Computed values

Crystal & Space group & System & experimental value & Method & Formation energy [eV/atom] \\
\hline
monoclinic potassium chlorate & - & - & formation enthalpy = -93.5 kcal/mol (monoclinic, 298 K) & HSE06+D3 & -0.80 \\
Bi$_{2}$AlLa$_{3}$Ca$_{3}$ & P$\bar{6}$2m & - & - & DFT (r2SCAN) & -0.63 \\
AuBiK$_2$Rb$_2$ & P$\bar{6}$m2 & - & - & r²SCAN+rVV10 & -0.38 \\
LuIr2 & I4/mmm & - & - & DFT (PBE) & -0.16 \\
HgI$_6$Te & P1 & - & - & DFT (PBE) & -0.17 \\
Co$_2$Y$_2$Zn & Immm & - & - & DFT (r2SCAN) & -0.18 \\
kermesite (antimony oxysulfide) & P$\bar{1}$ & - & - & DFT (PBE) & -0.60 \\
LiOH·2H$_2$O & P1 & - & - & r²SCAN+rVV10 & -1.25 \\
Pb$_2$Te$_4$Tl & R$\bar{3}$m & - & - & r²SCAN+rVV10 & -0.34 \\
Ca(IO3)2 & P-3 & - & Ca(IO3)2 (P21/c): formation enthalpy = -1002.5 kJ/mol (single crystal, 298 K) & r²SCAN+rVV10 & -1.14 \\
CoGeNi & P6$_3$/mmc & - & - & DFT (r2SCAN) & -0.07 \\
BeNi2TbSi & I4mm & - & - & DFT (PBE) & -0.58 \\
I$_6$MnTh & P$\bar{3}$1c & - & - & r²SCAN+U & -1.21 \\
Heusler Co$_2$SnTi & - & - & formation enthalpy = -154 kJ/mol (powder, 298 K, high-temperature direct synthesis calorimetry) & DFT (r2SCAN) & -0.37 \\
KBaGeSi3 & P21 & no spin & - & DFT (r2SCAN) & -0.20 \\
BaLa2ZnS5 & I4/mcm & - & - & r²SCAN+rVV10 & -2.21 \\
Co2WCl7 & P2/c & - & - & r²SCAN+U & -1.05 \\
thortveitite-type Mn2P2O7 & C2/m & - & - & DFT (r2SCAN) & -2.34 \\
Li$_2$NiSi & F$\bar{4}$3m & - & - & DFT (PBE) & -0.37 \\
AgKO$_2$ & Cmcm & - & - & r²SCAN+rVV10 & -0.80 \\
Cs$_5$HoTe$_4$ & I4$_1$/amd & - & - & DFT (PBE) & -0.99 \\
LuSc2Hf6 & R3m & - & - & DFT (r2SCAN) & 0.03 \\
MgTi2Se4 & Fd-3m & - & - & DFT (r2SCAN) & -1.34 \\
BSeZr$_2$ & R$\bar{3}$m & treated as non-magnetic & - & DFT (r2SCAN) & -1.20 \\
At$_3$Cr & R$\bar{3}$ & - & - & HSE06+D3 & -0.49 \\
CuRbSb$_2$Se$_4$ & Cmcm & - & - & r²SCAN+rVV10 & -0.50 \\
Ta3SiTe6 & Pc & - & - & r²SCAN+rVV10 & -0.44 \\
CuMn2F6 & P42/mnm & - & - & r²SCAN+U & -2.56 \\
B$_4$CrZr & Cmmm & - & - & DFT (r2SCAN) & -0.72 \\
Rb2Pt7 & P-3m1 & - & - & DFT (r2SCAN) & 0.18 \\
BaPbP2Se6 & P-1 & - & - & r²SCAN+rVV10 & -0.80 \\
InLa$_2$Si$_2$ & Pbam & - & - & DFT (r2SCAN) & -0.77 \\